{"formula": "hcp Ho", "xc": "optB86b-vdW", "cell volume per atom [Å³ per atom]": 30, "observed": "volume = 31.12 Å³/atom (diffraction)"}
{"formula": "GaTe2Tl", "sg": "I4/mcm", "xc": "LDA", "a-axis length [Å]": 8.237, "cell length c [Å]": 6.685, "observed": "a = 8.429, c = 6.865 Å (diffraction)"}
{"formula": "K2Au2SnS4", "sg": "P-1", "case": "on the r2SCAN+rVV10 structure", "xc": "G0W0@r²SCAN", "calculated energy band gap [eV]": 3.2, "observed": "band gap = 2.78 eV"}
{"formula": "CsCl-type GaRh", "xc": "revPBE", "a-axis length [Å]": 3.052, "observed": "a = 3.01 Å (CsCl type)"}